Within PET-OMat-S (machine-learned potential), C15 CaRh$_{2}$ (at 7.5 GPa) is found to have a V/N of 17 Å3/atom. α-Ti was studied in GFN1-xTB (tight binding), where its V/N equals 18 Å3/atom. In the lab, Ti (P63/mmc) shows a volume of 17.66 Å³/atom (diffraction).